At the r2SCAN level, hexagonal Zn₄InScO₇ (space group #194) (under biaxial strain of +3% in the (0001) plane) shows a lattice constant a of 3.449 Å, a lattice constant c of 32.41 Å, a density of 5.303 g/cm³, a mean distance to the nearest neighbour of 1.999 Å, a shortest distance from Zn to its first shell of neighbours of 1.954 Å and a longest distance from Zn to its first shell of neighbours of 2.065 Å.
In experiments on unstrained BiSb (R-3m), the density is 8.392 g/cm³ (284.15 K, specific gravity of Bi-Sb alloy). At the PBEsol level, monoclinic bismuth antimonide (BiSb) (space group #13) (under biaxial strain of +0.5% in the (001) plane) shows a lattice constant a of 4.573 Å, a lattice constant b of 8.913 Å, a lattice constant c of 7.674 Å, a density of 8.406 g/cm³, a mean distance to the nearest neighbour of 2.968 Å and a shortest distance from Sb to its first shell of neighbours of 2.930 Å.
At the PBE level, orthorhombic W₂MoSi₆ (space group #21) (under biaxial strain of -1% in the (001) plane) shows a lattice constant a of 4.570 Å, a lattice constant b of 7.925 Å, a lattice constant c of 6.681 Å, a density of 8.676 g/cm³, a mean distance to the nearest neighbour of 2.580 Å and a shortest distance from Si to its first shell of neighbours of 2.574 Å.
At the PBEsol level, rhombohedral AlBN₂ (space group #160) (uniaxially strained by +1% along [0001]) shows a lattice constant a of 2.842 Å, a lattice constant c of 14.15 Å, a density of 3.310 g/cm³, a mean distance to the nearest neighbour of 1.647 Å, a shortest distance from Al to its first shell of neighbours of 1.808 Å and a longest distance from Al to its first shell of neighbours of 1.897 Å.
In the lab, Ga2O3 (monoclinic beta, C2/m) shows a = 12.219, b = 3.04, c = 5.805 Å (ceramic, powder XRD, on the paper's own axes). In the lab, unstrained Ga2O3 (β, C2/m) shows a density of 5.95 g/cm³. At the PBE level, beta-Ga2O3 (space group C2/m) (+3% uniaxial strain along [010]) shows a lattice constant a of 12.27 Å, a lattice constant b of 3.180 Å, a lattice constant c of 5.892 Å, a density of 5.583 g/cm³, a mean distance to the nearest neighbour of 1.890 Å and a shortest distance from Ga to its first shell of neighbours of 1.860 Å.
At the PBE level, InCuH2O2 (space group P-4m2) shows a lattice constant a of 4.850 Å, a lattice constant c of 2.888 Å, a density of 5.191 g/cm³, a mean distance to the nearest neighbour of 1.467 Å, a shortest distance from In to its first shell of neighbours of 2.431 Å and a longest distance from In to its first shell of neighbours of 2.981 Å.
Measurements on unstrained CuP2BiSe6 (P-31c) find a = 6.541, c = 13.263 Å (293 K, diffraction). According to PBE+D3(BJ), trigonal CuP₂BiSe₆ (space group #163) (uniaxially strained by +0.75% along [112̄0]) has a lattice constant a of 6.516 Å, a lattice constant c of 12.90 Å, a density of 5.627 g/cm³, a mean distance to the nearest neighbour of 2.331 Å, a shortest distance from P to its first shell of neighbours of 2.214 Å and a longest distance from P to its first shell of neighbours of 2.267 Å.
At the PBE level, trigonal Si₆CGe₅ (space group #156) shows a lattice constant a of 3.846 Å, a lattice constant c of 18.88 Å, a density of 3.733 g/cm³, a mean distance to the nearest neighbour of 2.296 Å, a shortest distance from Si to its first shell of neighbours of 1.908 Å and a longest distance from Si to its first shell of neighbours of 2.423 Å.
According to PBEsol, hexagonal YHf₂Zr (space group #187) (0.5 GPa) has a lattice constant a of 3.236 Å, a lattice constant c of 10.32 Å, a density of 9.531 g/cm³, a mean distance to the nearest neighbour of 3.123 Å, a shortest distance from Y to its first shell of neighbours of 3.236 Å and a longest distance from Y to its first shell of neighbours of 3.286 Å.
As measured, Ba2MnMoO6 (Fm-3m) at ambient pressure has a = 8.163 Å (1.5 K, high-resolution neutron powder diffraction). At the PBE level, cubic Ba₂MnMoO₆ (space group #225) (4.5 GPa) shows a lattice constant a of 8.072 Å, a density of 6.588 g/cm³, a mean distance to the nearest neighbour of 2.147 Å and a mean distance from the Mn site to its 6 nearest neighbours of 2.081 Å.
At the PBEsol level, Mn2Fe3Ni7 (space group Fmmm) shows a lattice constant a of 4.963 Å, a lattice constant b of 6.999 Å, a lattice constant c of 15.00 Å, a density of 8.776 g/cm³, a mean distance to the nearest neighbour of 2.464 Å and a shortest distance from Mn to its first shell of neighbours of 2.480 Å.
At the PBEsol level, orthorhombic InGa₂Sb₃ (space group #44) (under biaxial strain of +1% in the (001) plane) shows a lattice constant a of 4.461 Å, a lattice constant b of 13.38 Å, a lattice constant c of 6.186 Å, a density of 5.571 g/cm³, a mean distance to the nearest neighbour of 2.682 Å and a shortest distance from Sb to its first shell of neighbours of 2.658 Å.
Experiment gives Te (amorphous) at ambient pressure a density of 6 g/cm³ (293 K). At the PBEsol level, cubic tellurium (Te) (space group #221) (4 GPa) shows a lattice constant a of 3.083 Å, a density of 7.228 g/cm³, a mean distance to the nearest neighbour of 3.083 Å, a shortest distance from Te to its first shell of neighbours of 3.083 Å, a longest distance from Te to its first shell of neighbours of 3.083 Å and a change in volume of -5.669 %.
Experimentally, K3SbSe4 (R3c) has a = 11.375, c = 13.596 Å (diffraction). At the PBE level, K3SbSe4 (space group R3c) shows a lattice constant a of 11.78 Å, a lattice constant c of 13.65 Å, a density of 3.369 g/cm³ and a mean distance to the nearest neighbour of 2.824 Å.
According to PBEsol, TiSiC2 (space group P3m1) (-1% biaxial strain in the (0001) plane) has a lattice constant a of 3.147 Å, a lattice constant c of 10.64 Å, a density of 3.639 g/cm³, a mean distance to the nearest neighbour of 1.927 Å, a shortest distance from C to its first shell of neighbours of 1.889 Å and a longest distance from C to its first shell of neighbours of 2.074 Å.
According to PBE, monoclinic SnGe₃HfSiN₈ (space group #6) (uniaxially strained by +1.5% along [100]) has a lattice constant a of 8.297 Å, a lattice constant b of 3.190 Å, a lattice constant c of 8.376 Å, a density of 5.621 g/cm³, a mean distance to the nearest neighbour of 1.865 Å and a shortest distance from Ge to its first shell of neighbours of 1.853 Å.
In the lab, SnI4 (cubic, Pa-3) shows a density of 4.46 g/cm³ (298 K). According to r²SCAN+D3(BJ), cubic tin(IV) iodide (SnI₄) (space group #215) has a lattice constant a of 6.150 Å, a density of 4.472 g/cm³ and a mean distance to the nearest neighbour of 2.685 Å.
As measured, LaRu3Si2 (P6/mmm) has a = 5.676, c = 3.558 Å (powder XRD at room temperature). At the PBEsol level, LaRu3Si2 (space group P6/mmm) shows a lattice constant a of 5.609 Å, a lattice constant c of 3.593 Å, a density of 8.451 g/cm³, a mean distance to the nearest neighbour of 2.555 Å, a shortest distance from Ru to its first shell of neighbours of 2.419 Å and a longest distance from Ru to its first shell of neighbours of 2.419 Å.
According to PBE, trigonal CrVMoN₃ (space group #156) (4.5 GPa) (remark: doubtful) has a lattice constant a of 2.937 Å, a lattice constant c of 7.348 Å, a density of 7.290 g/cm³, a mean distance to the nearest neighbour of 2.062 Å and a mean distance from the Cr site to its 6 nearest neighbours of 2.047 Å.
At the PBE level, Pb2BiNbO6 (space group Amm2) (+1% uniaxial strain along [001]) shows a lattice constant a of 8.055 Å, a lattice constant b of 6.385 Å, a lattice constant c of 7.092 Å, a density of 7.397 g/cm³, a mean distance to the nearest neighbour of 2.068 Å and a shortest distance from Nb to its first shell of neighbours of 1.827 Å.
According to rev-vdW-DF2, MoSn2S3Se3 (space group P3m1) has a lattice constant a of 3.630 Å, a lattice constant c of 17.86 Å, a density of 5.430 g/cm³ and a mean distance to the nearest neighbour of 2.596 Å.
According to PBE, PbGeBi2 (space group P3m1) has a lattice constant a of 4.827 Å, a lattice constant c of 6.983 Å, a density of 8.224 g/cm³ and a mean distance to the nearest neighbour of 3.069 Å.
According to PBEsol, hexagonal Co₆TiSiGe₅ (space group #183) has a lattice constant a of 4.925 Å, a lattice constant c of 7.616 Å, a density of 8.228 g/cm³, a mean distance to the nearest neighbour of 2.407 Å, a shortest distance from Si to its first shell of neighbours of 2.519 Å and a longest distance from Si to its first shell of neighbours of 2.534 Å.
According to PBEsol, Sc2GaAlO6 (space group P-6m2) (-2.4% biaxial strain in the (0001) plane) has a lattice constant a of 3.176 Å, a lattice constant c of 11.88 Å, a density of 4.523 g/cm³, a mean distance to the nearest neighbour of 1.929 Å, a shortest distance from O to its first shell of neighbours of 1.834 Å and a longest distance from O to its first shell of neighbours of 2.105 Å.
According to LDA, AgCu5Sn2 (space group Pm) (+0.8% uniaxial strain along [001]) has a lattice constant a of 4.804 Å, a lattice constant b of 4.275 Å, a lattice constant c of 5.523 Å, a density of 9.707 g/cm³, a mean distance to the nearest neighbour of 2.602 Å and a shortest distance from Sn to its first shell of neighbours of 2.676 Å.
At the PBEsol level, TaNb3V2C6 (space group C2/m) (-0.8% uniaxial strain along [010]) shows a lattice constant a of 10.21 Å, a lattice constant b of 3.059 Å, a lattice constant c of 8.707 Å, a density of 8.546 g/cm³, a mean distance to the nearest neighbour of 2.133 Å and a shortest distance from Nb to its first shell of neighbours of 2.175 Å.
Measurements on SiC (P3m1) find a = 3.08, c = 47.85 Å (19H). Measurements on SiC (moissanite, hexagonal, Z = 6, P63mc) find a density of 3.218 g/cm³. At the PBEsol level, 18H-silicon carbide shows a lattice constant a of 3.080 Å, a lattice constant c of 45.36 Å, a density of 3.216 g/cm³, a mean distance to the nearest neighbour of 1.886 Å and a shortest distance from Si to another atom of 1.885 Å.
According to PBE, tetragonal ordered Sn₀.₅Si₀.₅C (space group #115) has a lattice constant a of 3.327 Å, a lattice constant c of 4.762 Å, a density of 5.382 g/cm³, a mean distance to the nearest neighbour of 1.996 Å, a shortest distance from Si to its first shell of neighbours of 1.940 Å and a longest distance from Si to its first shell of neighbours of 1.940 Å.
At the PBEsol level, cubic Na₂InScF₆ (space group #225) shows a lattice constant a of 8.953 Å, a density of 2.959 g/cm³ and a mean distance to the nearest neighbour of 2.283 Å.
According to PBE, orthorhombic RuCo₄Si₁₀ (space group #71) (under biaxial strain of -0.75% in the (001) plane) has a lattice constant a of 3.778 Å, a lattice constant b of 5.460 Å, a lattice constant c of 19.20 Å, a density of 5.179 g/cm³, a mean distance to the nearest neighbour of 2.325 Å and a shortest distance from Co to its first shell of neighbours of 2.312 Å.
At the PBE level, trigonal V₃Co₂NiSi₃ (space group #156) (uniaxially strained by +1.6% along [11̄00]) shows a lattice constant a of 3.868 Å, a lattice constant c of 9.599 Å, a density of 5.579 g/cm³, a mean distance to the nearest neighbour of 2.337 Å, a shortest distance from Ni to its first shell of neighbours of 2.339 Å and a longest distance from Ni to its first shell of neighbours of 2.570 Å.
At the PBE level, rhombohedral HfTiC (space group #160) (under biaxial strain of -1% in the (0001) plane) shows a lattice constant a of 3.167 Å, a lattice constant c of 15.15 Å, a density of 9.022 g/cm³, a mean distance to the nearest neighbour of 2.166 Å, a shortest distance from Hf to its first shell of neighbours of 2.265 Å and a longest distance from Hf to its first shell of neighbours of 2.265 Å.